First-principles data

PBE+D3(BJ) gives ordered In0.25Ga0.75S in P3m1 an electron effective mass of 0.18 m_0.
Stillinger-Weber (force field) gives ordered Hg0.25Zn0.75S0.5Te0.5 in P3m1 a Hill shear modulus of 28.71 GPa, a polycrystalline Young's modulus (Hill) of 77.39 GPa, a C11 of 140.7 GPa, a C12 of 76.61 GPa, a C13 of 57.53 GPa and a C33 of 110.3 GPa.
PBE predicts that lanthanum tantalate (LaTaO4) in P-4m2 (remark: doubtful) has a harmonic mean of the directional hole effective masses of 6.261 m_0.
PBEsol predicts that TiNbGe2Si2 in F222 has an E_form of -0.56 eV atom⁻¹.
PET-MAD-S 1.6 (machine-learned potential) predicts that Ta5TiC6 in Cmmm has a Hill shear modulus of 153.4 GPa and a polycrystalline Young's modulus (Hill) of 382.3 GPa. When Ta5TiC6 (alloy, Fm-3m) is measured, the Young's modulus is 544 GPa.
PBE gives hafnium nitride (HfN) in P63/mmc (at 15 GPa) a lowest zone-centre optic mode frequency (negative when imaginary) of 140.0 cm^-1.
PET-MAD-S 1.6 (machine-learned potential) predicts that TiVC2 in Pmmm has an average volume per atom of 10.2 A^3/atom.
rev-vdW-DF2 gives Cu2PbSnSe5 in P3m1 a calculated bandgap energy of 0.00 eV.